Calculated properties

## CsMg₄PAs₂ [P4/mmm, No. 123], (100) biaxial strain, ε = +2%
MACE-MPA-0 (machine-learned potential) results
cell volume per atom: 28 Å3/atom

## HfZr₃Au₄Al₄ [Imm2, No. 44]
HSE06 results
cell volume per atom: 19 Å3/atom

## Pb₅SnS₅Se [P3m1, No. 156]
r2SCAN results
cell volume per atom: 27 Å3/atom

## LaHf₂Ga₂ [I4/mmm, No. 139]
r2SCAN+rVV10 results
cell volume per atom: 23 Å3/atom

## gallium(III) sulfide [R-3, No. 148]
HSE06 results
cell volume per atom: 19 Å3/atom
experimental value: Ga2S3 (Cc): volume 21.34 Å³/atom (294 K, diffraction)

## BaInSiF [P4/nmm, No. 129]
PBEsol results
cell volume per atom: 23 Å3/atom

## GaIn6P2As5 [R3m]
PBEsol results
cell volume per atom: 27 Å3/atom

## MgZr4Cu [P4/mmm]
LDA results
cell volume per atom: 20 Å3/atom

## AlBN2 [Pmn21]
PBEsol results
cell volume per atom: 8 Å3/atom

## ScInPbI₆ [P312, No. 149]
LDA results
cell volume per atom: 39 Å3/atom

## In₃Ga₂AlSb₆ [Pmm2, No. 25]
r2SCAN+D3(BJ)-ATM results
cell volume per atom: 32 Å3/atom

## CoNiGe₄ [R-3m, No. 166], at 7.5 GPa
LDA results
cell volume per atom: 14 Å3/atom

## Li₂AgSn [F-43m, No. 216]
AM05 results
cell volume per atom: 17 Å3/atom
experimental value: volume 17.58 Å³/atom (diffraction)

## Ba₂RhTaO₆ [Fm-3m, No. 225]
r2SCAN results
cell volume per atom: 13 Å3/atom

## NbRh₂Al₃ [P4/mmm, No. 123]
PET-OMat-S (machine-learned potential) results
cell volume per atom: 15 Å3/atom

## Zr₂TiPdSi₄ [Pm, No. 6]
PBEsol results
cell volume per atom: 16 Å3/atom